{"formula": "WC-type molybdenum mononitride", "sg": "P-6m2", "xc": "PET-MAD-S 1.6 (machine-learned potential)", "average volume per atom [Å^3/atom]": 10.1, "expt.": "MoN (P63mc): volume 10.01 Å³/atom (diffraction)"}
{"formula": "LiNaO2", "sg": "P4/mmm", "xc": "GGA-PBEsol", "DOS within ~0.2 eV of EF [states/eV per atom]": 2.012, "mean Fermi speed [10⁵ m/s]": 1.191}
{"formula": "BaSrHf2O6", "sg": "P4/mmm", "case": "+3% biaxial strain in the (001) plane, other dimensions held", "xc": "GGA-PBEsol", "remark": "doubtful", "total energy per atom referenced to zero strain [meV atom⁻¹]": 30.65}
{"formula": "soda niter (NaNO3)", "case": "+2.4% biaxial strain parallel to (0001)", "xc": "GGA-PBEsol", "remark": "without LO-TO splitting", "ω_max(Γ) [cm^-1]": 1408, "expt.": "NaNO3 (R-3c): highest zone-centre phonon 1384 cm⁻¹ (powder, film, micro-Raman)"}
{"formula": "cubic RuHfSn2O6", "sg": "Fm-3m", "xc": "SCAN", "remark": "doubtful: the run may have ended in a false, metastable or unconverged electronic or spin state", "total magnetic moment per atom [μB per atom]": 0.00}
{"formula": "cubic SnZrSrBaO6", "sg": "F-43m", "xc": "r2SCAN+rVV10", "formation energy [eV atom⁻¹]": -3.11}
{"formula": "cubic PbSn3Ba4O12", "sg": "Im-3m", "xc": "SevenNet-0 (machine-learned potential)", "remark": "without LO-TO splitting", "ω_max(Γ) [cm^-1]": 708}
{"formula": "tetragonal TiSi2C3", "sg": "I-4m2", "case": "-2% biaxial strain parallel to (001)", "xc": "PET-OMat-S (machine-learned potential)", "average volume per atom [Å^3/atom]": 11.2}
{"formula": "zinc-blende gallium bismide", "case": "+0.8% uniaxial strain parallel to [001]", "xc": "PET-OMat-S (machine-learned potential)", "total energy per atom referenced to zero strain [meV atom⁻¹]": 0.315, "uniaxial stress (tension positive) [GPa]": 0.320}
{"formula": "monoclinic Ti2WNbO8", "sg": "Pm", "case": "+2.4% biaxial strain parallel to (100)", "xc": "GGA-PBEsol", "distance from O to its farthest first-shell neighbor [Å]": 2.080, "out-of-plane strain normal to (100) [%]": -3.097}
{"formula": "YInAl2O6", "sg": "R32", "case": "-1% biaxial strain in the (0001) plane", "xc": "GGA-PBE", "calculated minimum direct band gap [eV]": 2.384}
{"formula": "trigonal Bi3AlIn2", "sg": "P3m1", "xc": "SCAN", "remark": "doubtful", "DOS within ~0.2 eV of EF [states/eV per atom]": 0.052}
{"formula": "triclinic InSbTe3", "sg": "P-1", "xc": "vdW-DF-cx", "average volume per atom [Å^3/atom]": 31.4}
{"formula": "ferroelectric orthorhombic zirconium oxide", "xc": "GGA-PBEsol", "Hill-averaged shear modulus GH [GPa]": 104.2, "Young's modulus (Voigt–Reuss–Hill average) [GPa]": 268.0, "ΔE (vs. P21/c phase) [meV atom⁻¹]": 17.60, "Poisson's ratio (Hill)": 0.286, "polycrystalline longitudinal elastic wave velocity vl [km/s]": 7.559, "expt.": "ZrO2 (baddeleyite, P21/c): shear modulus 97 GPa; ZrO2 (phase not stated): Young's modulus 210 GPa (approximate), Poisson's ratio 0.31 (ceramic, sintered), longitudinal speed of sound 7020 m/s, or 7.02 km/s (ceramic, sample density 5.70 g/cm3)"}
{"formula": "rhombohedral SnPbAs2", "sg": "R3m", "xc": "r²SCAN", "remark": "doubtful", "conduction-band effective mass [m_0]": 0.38}
{"formula": "cubic CdCu", "sg": "Pm-3m", "xc": "DFT-LDA", "DOS within ~0.2 eV of EF [states/eV per atom]": 0.245}